Task: estimate the PBEsol result for a Co-on-Ni substitution (Co$_{\mathrm{Ni}}$) in half-Heusler GdNiSb (1 in 8).
Answer: lattice constant a 6.310 Å, mean distance from the doped site to its 8 nearest neighbours 2.719 Å and change in volume per atom 0.010 %

Q: What does r2SCAN give for Zr2NbMo3N6 in P312?
A: The lattice constant a is 5.098 Å and the lattice constant c is 5.798 Å.

Q: What does PBEsol give for Hg$_{3}$Zn$_{3}$S$_{4}$Se$_{2}$ in Cm, no. 8?
A: The lattice constant a is 14.90 Å, the lattice constant b is 3.999 Å and the lattice constant c is 9.668 Å.

Q: What does r2SCAN give for dinickel germanide (Ni$_{2}$Ge) in P-62m, no. 189?
A: The lattice constant a is 6.443 Å and the lattice constant c is 2.933 Å.

Task: estimate the PBEsol result for a Ni-on-Co substitution (Ni$_{\mathrm{Co}}$) (site 3 of 3) in Co-Al compound Co$_{3}$Al$_{4}$ in R3m, no. 160 (8.33% Ni).
Answer: lattice constant a 2.702 Å, lattice constant c 42.70 Å, mean distance from the doped site to its 12 nearest neighbours 2.577 Å and change in volume per atom 0.132 %

Q: What does HSE06 give for zirconium lead oxide (ZrPbO$_{4}$) in I4$_{1}$/a, no. 88?
A: The lattice constant a is 5.185 Å, the lattice constant c is 10.72 Å, the density is 8.353 g/cm³, the mean distance to the nearest neighbour is 2.077 Å and the shortest distance between two atoms is 2.067 Å.

Q: What does PBEsol give for Cu substituting for Nb in GdNbO4 in C2/c (12.5% Cu)?
A: The lattice constant a is 6.949 Å, the lattice constant b is 10.97 Å, the lattice constant c is 5.041 Å, the mean distance from the doped site to its 4 nearest neighbours is 1.896 Å and the change in volume per atom is -1.095 %.

Q: What does r2SCAN+D3(BJ) give for HfTaTe$_{2}$Se$_{2}$ in P2/m, no. 10?
A: The lattice constant a is 6.605 Å, the lattice constant b is 3.696 Å, the lattice constant c is 6.426 Å, the density is 8.188 g/cm³, the mean distance to the nearest neighbour is 2.683 Å and the mean distance from Te to its 3 nearest neighbours is 2.819 Å.

Q: What does r2SCAN give for the Nb-Pd compound Nb$_{3}$Pd in Pm-3n, no. 223?
A: The lattice constant a is 5.174 Å.

Task: estimate the HSE06 result for BaNaSeF in P4/nmm, no. 129.
Answer: lattice constant a 4.426 Å, lattice constant c 9.940 Å, density 4.406 g/cm³, mean distance to the nearest neighbour 2.768 Å and mean distance from Se to its 4 nearest neighbours 2.879 Å

Task: estimate the r2SCAN result for the Pd-Ni-Cu compound Pd$_{6}$NiCu in C2/m, no. 12.
Answer: lattice constant a 8.616 Å, lattice constant b 3.843 Å and lattice constant c 7.594 Å

Experiment gives YbBi2O4I (P4/mmm) a = 3.866, c = 9.505 Å (tetragonal P4/mmm, 30 K, time-of-flight neutron powder diffraction).
Q: What does r2SCAN give for YbBi$_{2}$O$_{4}$I in P4/mmm, no. 123?
A: The lattice constant a is 3.891 Å and the lattice constant c is 9.714 Å.

Q: What does r2SCAN give for Zr$_{3}$GeN$_{2}$ in P6$_{3}$/mmc, no. 194?
A: The lattice constant a is 3.233 Å and the lattice constant c is 19.22 Å.

Q: What does PBEsol give for ScRhPt2 in C2/m?
A: The lattice constant a is 5.514 Å, the lattice constant b is 5.514 Å, the lattice constant c is 3.970 Å, the density is 14.81 g/cm³, the mean distance to the nearest neighbour is 2.757 Å and the mean distance from Rh to its 12 nearest neighbours is 2.774 Å.

Task: estimate the r2SCAN result for the Mg-Zn-Ga compound Mg$_{6}$ZnGa in C2/m, no. 12.
Answer: lattice constant a 6.376 Å, lattice constant b 8.160 Å and lattice constant c 6.977 Å

Task: estimate the PBEsol result for the Sc-Fe-Ir-Rh compound ScFeIrRh in F-43m, no. 216.
Answer: lattice constant a 6.156 Å, density 11.27 g/cm³, mean distance to the nearest neighbour 2.665 Å and shortest distance between two atoms 2.665 Å

Q: What does PBEsol give for strontium gadolinium oxide (Sr$_{2}$GdO$_{4}$) in Pbam, no. 55?
A: The lattice constant a is 6.122 Å, the lattice constant b is 10.05 Å, the lattice constant c is 3.566 Å, the density is 6.002 g/cm³, the mean distance to the nearest neighbour is 2.297 Å and the shortest distance between two atoms is 2.170 Å.

Q: What does PBEsol give for a Ru-on-Co substitution (Ru$_{\mathrm{Co}}$) in Ti-Co-Al compound Ti$_{2}$CoAl$_{3}$ in P6$_{3}$/mmc, no. 194 (25% Ru)?
A: The lattice constant a is 5.073 Å, the lattice constant c is 7.896 Å, the mean distance from the doped site to its 6 nearest neighbours is 2.525 Å and the change in volume per atom is 1.284 %.

Q: What does r2SCAN give for Si$_{5}$C in P-3m1, no. 164?
A: The lattice constant a is 3.600 Å and the lattice constant c is 17.90 Å.

Task: estimate the r2SCAN result for Cd$_{6}$Hg$_{4}$Zn$_{2}$SbSe$_{11}$ in Cm, no. 8.
Answer: lattice constant a 14.86 Å, lattice constant b 8.550 Å and lattice constant c 13.00 Å

Task: estimate the r2SCAN result for a Te-on-Sb substitution (Te$_{\mathrm{Sb}}$) (next to 1 Ga and 3 In) in indium gallium aluminum antimonide (In$_{2}$Ga$_{4}$AlSb$_{7}$) in Imm2, no. 44 (1 in 14).
Answer: lattice constant a 4.437 Å, lattice constant b 31.27 Å, lattice constant c 6.275 Å, mean distance from the doped site to its 4 nearest neighbours 2.881 Å and change in volume per atom 1.450 %

Measurements on Sr2Pt2In (C2/c) find a = 10.268, b = 5.99, c = 8.303 Å (on the paper's own axes).
Task: estimate the r2SCAN result for Sr2Pt2In in C2/c.
Answer: lattice constant a 10.35 Å, lattice constant b 6.009 Å, lattice constant c 8.322 Å, density 8.971 g/cm³, mean distance to the nearest neighbour 2.913 Å and β of the conventional cell 103.3 °

Task: estimate the PBEsol result for a vanadium-on-Mn substitution in Mn-Co-Pd-Ni compound MnCoPd$_{3}$Ni$_{3}$ in P4mm, no. 99 (1 in 4).
Answer: lattice constant a 3.696 Å, lattice constant c 7.233 Å, mean distance from the doped site to its 12 nearest neighbours 2.548 Å and change in volume per atom -0.317 %

Q: What does r2SCAN give for P substituting for N in Ca3GeN3 in R-3 (1 in 12)?
A: The lattice constant a is 9.291 Å, the lattice constant c is 9.451 Å, the mean distance from the doped site to its nearest neighbour is 2.274 Å and the change in volume per atom is 5.071 %.